Q: What does r2SCAN give for A-type Lu2O3 [P-3m1]?
A: The calculated energy band gap is 4.52 eV.
In the lab, Lu2O3 (Ia-3) shows a band gap of 5.5 eV (optical edge).

Task: estimate the HSEsol result for a sheet of Janus SnSSe (3 layers thick) (remark: doubtful).
Answer: conduction band minimum below the vacuum level 4.97 eV

Task: estimate the PBEsol result for a (11$\bar{2}$0) slab of hexagonal intermetallic PtAu [P$\bar{6}$m2] (12.5 Å thick film).
Answer: nearest-neighbor distance averaged over all atoms 2.691 angstrom, slab thickness d between the centres of the outermost atoms 11.39 angstrom and separation of the closest pair of atoms 2.617 angstrom

Q: What does HSE06@PBE give for the (100) surface of YAgTe2 [P-421m] (10.4 Å film)?
A: The calculated energy band gap is 1.29 eV.

Q: What does HSE06 give for a (001) slab of monoclinic SnGe$_2$O$_6$ [C2/c] (10.6 Å thick film)?
A: The calculated direct band gap is 2.875 eV.

Q: What does PBEsol give for a (100) slab of tetragonal Fe$_2$CsSiAs [I4mm] (7.3 Å thick film)?
A: The electron work function is 3.12 eV.

Q: What does PBEsol give for the (110) surface of rock-salt SnSe [Fm-3m] (14.7 Å film)?
A: The surface energy per unit area is 0.44 J m⁻².

Q: What does PBE+D3(BJ) give for Hg$_\text{In}$ (site 1 of 2) in tetragonal copper indium telluride (CuIn$_2$Te$_4$) [I$\bar{4}$] (1 of 10 replaced) (remark: doubtful)?
A: The near-Fermi-level density of states (DOS, window half-width ≈ 0.4 eV) is 0.476 states/eV per atom.

Q: What does PET-OMat-S (machine-learned potential) give for a (11$\bar{2}$0) slab of wurtzite BP (4.7 Å thick film)?
A: The surface energy per unit area is 1.70 J m⁻².

Q: What does PBE give for orthorhombic K$_3$B$_2$Ta$_2$NbO$_{12}$ [Amm2] (remark: doubtful)?
A: The m$_h$* (harmonic average over directions) is 2.991 mₑ.

Task: estimate the AM05 result for In3AsSb2 [Cm].
Answer: calculated energy gap between occupied and unoccupied states 0.000 eV

Task: estimate the PBEsol result for AuSbTe2 [R3m].
Answer: atomic volume 26.4 Å^3/atom

Task: estimate the LDA result for the (10-10) surface of Ni2P [P-62m] (5.0 Å film) (remark: doubtful: it includes the strain energy of another functional's geometry).
Answer: surface energy per unit area 1.83 J m⁻²

Task: estimate the PBEsol result for the (100) surface of CsCuO [Cmcm] (8.9 Å film).
Answer: conduction band minimum below the vacuum level 1.68 eV

Q: What does rev-vdW-DF2 give for W2MoS5Se [Cm]?
A: The calculated direct band gap is 1.454 eV.

Q: What does PBE give for a (001) slab of pyrite-type PdSe$_2$ (6.3 Å thick film)?
A: The electron work function is 5.12 eV.
In the lab, PdSe2 (puckered pentagonal layered, Pbca) shows a work function of 4.88 eV (film, 20 layers, Kelvin probe force microscopy).